Simulation summary

With DFT-PBE, we obtain for the cadmium zinc telluride Cd2ZnTe3 [#36] (under biaxial strain of +2% in the (010) plane) an electron effective mass m* of 0.06 m_0. With r2SCAN+rVV10, we obtain for the hafnium telluride HfTe2 [#164] a N(E) within ~0.2 eV of E_F of 0.147 states/eV per atom. With WC, we obtain for ordered Ba0.5Ca0.5TiO3 [#38] (same cell size and shape as BaSrTi2O6) an electron effective mass m* of 0.67 m_0. With DFT-PBEsol, we obtain for the Ag-Ru compound AgRu3 [#221] a lowest zone-center optical phonon frequency (negative if imaginary) of 96.69 cm-1. Calculations on Na3CrB2O6 [#14] with PBE+U yield a net magnetization of 0.25 μB/atom. With DFT-PBE, we obtain for ZrWMo2N4 [P-3m1] (-1.5% biaxial strain in the (11-20) plane, other dimensions held) a mean NN distance of 2.165 angstrom, a shortest N–X distance (X in the first shell) of 2.140 angstrom and a maximum distance from N to its first-shell neighbors of 2.278 angstrom. Calculations on Ge3SiO8 [P2] (+1% biaxial strain in the (001) plane, other dimensions held) with DFT-PBE yield a strain energy of 2.727 meV/atom and an avg. in-plane stress (+ = tension) of 5.120 GPa. Calculations on B2 RuAl (under biaxial strain of +2.4% in the (001) plane) with DFT-PBE yield a volume per atom of 13.9 Å3/atom. Experimentally, unstrained RuAl (Pm-3m) has a volume of 13.39 Å³/atom (diffraction). Calculations on Pd2AgBi [Fm-3m] with DFT-PBEsol yield a formation energy from the elements of -0.20 eV atom⁻¹. With DFT-HSE06, we obtain for MgCdNF [#156] a calculated electronic band gap of 0.24 eV. Calculations on Cu (under biaxial strain of -0.8% in the (001) plane) with DFT-PBE yield a D_calc of 8.794 g cm⁻³, a mean NN distance of 2.554 angstrom, a shortest Cu–X distance (X in the first shell) of 2.554 angstrom, a maximum distance from Cu to its first-shell neighbors of 2.578 angstrom and a strain component in the direction normal to (001) of 1.069 %. As measured, unstrained Cu (Fm-3m) has a density of 8940 kg/m³, or 8.94 g/cm³ (annealed). Calculations on the titanium hafnium niobium oxide TiHf2NbO8 [#3] (uniaxial [010] strain of -1.5%) with DFT-PBEsol yield a net magnetization of 0.06 μB/atom. With PET-OMAD-S (machine-learned potential), we obtain for the Hf-Nb compound HfNb [#166] a volume per atom of 19.7 Å3/atom. Calculations on HfSi4C5 [P3m1] with GFN1-xTB (tight binding) yield a calculated smallest valence-to-conduction band gap at the same k-point of 1.357 eV. With DFT (LDA), we obtain for the lithium indium oxide LiInO2 [#187] a calculated smallest valence-to-conduction band gap at the same k-point of 0.646 eV. With DFT (LDA), we obtain for a nanosheet of indium niobium sulfide InNbS3 a calculated electronic band gap of 0.00 eV. With DFT-PBEsol, we obtain for ordered Hg0.4Mg0.6S0.8Se0.2 [#160] a unit cell dimension a of 4.116 angstrom, a lattice parameter c of 49.87 angstrom, a D_calc of 4.639 g cm⁻³, a mean NN distance of 2.493 angstrom, a shortest Hg–X distance (X in the first shell) of 2.527 angstrom and a maximum distance from Hg to its first-shell neighbors of 2.609 angstrom. Calculations on Sn3Ge3Si2 [P3m1] with PET-OMAD-S (machine-learned potential) yield a B_0 of 56 GPa. Calculations on ordered CdCl1.5Br0.5 [#156] with PET-MAD-S 1.6+D3(BJ) (machine-learned potential) yield a lowest zone-center optical phonon frequency (negative if imaginary) of 23.48 cm-1. Calculations on the Lu-Pt-In compound LuPtIn2 [#123] with vdW-DF-cx yield a N(E) within ~0.2 eV of E_F of 0.537 states/eV per atom and a mean Fermi velocity ⟨v_F⟩ of 6.957 10⁵ m/s. With DFT (LDA), we obtain for the Ru-Co-Al compound RuCo2Al [#225] a N(E) within ~0.2 eV of E_F of 0.971 states/eV per atom, a mean Fermi velocity ⟨v_F⟩ of 2.226 10⁵ m/s, a spin polarization P close to the Fermi level of -36.06 % and a maximum local spin moment of 1.391 Bohr magnetons. Calculations on a nanosheet of GeSb2SeTe3 with DFT-HSE06 (remark: doubtful: the step to a band edge, which was taken from another method's bands, may not hold here) yield a calculated electronic band gap of 0.47 eV. Calculations on ordered WS1.5Te0.5 [#164] (ordered, space group P3m1, 5% unlike pairs) with DFT-HSE06 yield a calculated electronic band gap of 0.71 eV. Calculations on ordered Cs0.5K0.5Cr2As2 [#12] (at 1 GPa) with DFT-PBE yield a volume per atom of 20.6 Å3/atom.